Crystal, Space group, Case, Functional, Average volume per atom [A^3/atom], measured
ReO3-type scandium fluoride, -, -, r²SCAN, 16.4, "volume 16.15 Å³/atom (300 K, diffraction)"
dicesium trisulfide, Cmc21, -, r²SCAN, 35.1, volume 34.21 Å³/atom (diffraction)
Ba2Tl, I4/mmm, -, optB86b-vdW, 44.9, -
Ti3GeN2, P63/mmc, -, PBEsol, 11.4, -
barium metasilicate, P21/c, -, r²SCAN, 15.4, -
Ag3AuS2, R-3m, spin-restricted, r2SCAN+rVV10, 27.9, Ag3AuS2 (P4132): volume 19.13 Å³/atom (diffraction)
Cu3SiO4, Cmme, -, r²SCAN, 12.5, -
HgCd2SeS2, Cmc21, -, r2SCAN+rVV10, 26.3, -